DFT results

Crystal  Symmetry  System  Theory  Result  experiment
orthorhombic CsKTe3  Cmc21, no. 36  -  G₀W₀@r2SCAN, before the exciton  theoretical band gap by G0W0, before the exciton 1.35 eV  -
tetragonal Sr5P2O2  P4/mmm, no. 123  -  HSE06  theoretical least direct gap 1.79 eV  -
Ga2SnTe  I-42d  -  derived from DFT (r2SCAN)  band gap of the r2SCAN run from which G0W0 starts 0.38 eV  -
Y2Ir2O7  Fd-3m  no spin  r2SCAN  volume 12 Å³ per atom  -
orthorhombic Sc2Pt  Pnma, no. 62  (010) slab  r2SCAN  work function 3.5 eV  -
CaSeO4  I41/a  -  HSE06  theoretical band gap 5.8 eV  -
orthorhombic LiBaN  Pnma, no. 62  -  r2SCAN  bulk modulus 44 GPa  -
defect chalcopyrite HgGa2Te4  I-4  -  r2SCAN  bulk modulus 31 GPa  -
triclinic Mn2Al13  P-1, no. 2  -  r2SCAN  formation energy -0.1 eV per atom  -
monoclinic KMn3O6  C2/c, no. 15  -  r2SCAN+U  shear modulus 32 GPa; Young's modulus 82 GPa  -
orthorhombic TaVNi  Amm2, no. 38  -  r2SCAN  magnetic moment 0.0 μB per atom  -
tetragonal SrCoN  P42/mmc, no. 131  (101) slab  r2SCAN  work function 2.8 eV  -
CaMgPd  Pnma  (100) surface  r2SCAN  work function 2.7 eV  -
SnBi4Po7  P-3m1  (10-13) surface  r2SCAN+rVV10  work function 4.5 eV  -
TlSe-type TlInTe2  -  -  HSE06+D3  volume 31 Å³ per atom  volume 32.28 Å³/atom (diffraction)
NbCu2  P6/mmm  (0001) surface  r2SCAN  surface energy 2.4 J/m²  -